Computed values

CdSn2Se2Te (P3m1) (+1.5% biaxial strain in the (0001) plane) was studied in HISS+SOC, where its computed E<sub>g</sub> (direct) equals 0.504 eV, its ΔE vs. the undeformed cell equals 3.249 meV atom⁻¹ and its mean in-plane stress (negative in compression) equals 1.217 GPa. Within evGW@r²SCAN, LaYO<sub>3</sub> (P-3m1) (5 GPa) is found to have a computed E<sub>g</sub> (direct) of 6.151 eV. Within DSH, Mg<sub>2</sub>HgI<sub>6</sub> (C2/m) is found to have a computed E<sub>g</sub> (direct) of 3.095 eV. ordered PbSe<sub>0.5</sub>Te<sub>0.5</sub> (R-3m) was studied in WC, where its computed E<sub>g</sub> (direct) equals 0.413 eV. In the lab, PbSe0.5Te0.5 (alloy, Fm-3m) shows a band gap of 0.3 eV (300 K, optical gap). Within DD-r²SCANH, ordered LiScS<sub>0.5</sub>Te<sub>1.5</sub> (C2) (keeping the Li<sub>2</sub>In<sub>2</sub>STe<sub>3</sub> lattice) is found to have a computed E<sub>g</sub> (direct) of 3.270 eV. Be2GeP4Ti (I-4) (on the lattice of Be2GeSiP4) was studied in hybrid DFT (HSE06), where its computed E<sub>g</sub> (direct) equals 1.935 eV. ordered Li<sub>0.5</sub>Na<sub>0.5</sub>AgSe (P-3m1) was studied in hybrid DFT (HSE06), where its computed E<sub>g</sub> (direct) equals 0.929 eV. Within DFT (LDA), CsTlIn<sub>2</sub>I<sub>4</sub> (P2/m) (uniaxial strain ε = +1% along [010]) is found to have a computed E<sub>g</sub> (direct) of 1.975 eV. K<sub>3</sub>GeSe<sub>3</sub> (C2/m) ((010) plane strained biaxially by -3.6%) was studied in r²SCAN0, where its computed E<sub>g</sub> (direct) equals 3.820 eV. Within hybrid DFT (HSE06), RbBaBi (P6<sub>3</sub>/mmc) is found to have a computed E<sub>g</sub> (direct) of 0.429 eV. Ba<sub>2</sub>ScBiO<sub>6</sub> (R-3) ((0001) plane strained biaxially by +1%) was studied in M05-2X, where its computed E<sub>g</sub> (direct) equals 6.821 eV. ordered GaP<sub>0.8</sub>As<sub>0.2</sub> (Imm2) was studied in DFT-PBEsol, where its computed E<sub>g</sub> (direct) equals 1.438 eV. When GaP0.8As0.2 (alloy, F-43m) is measured, the smallest direct gap is 2.44 eV (polycrystal, 1e+17 carriers per cm³, 300 K, electroreflectance).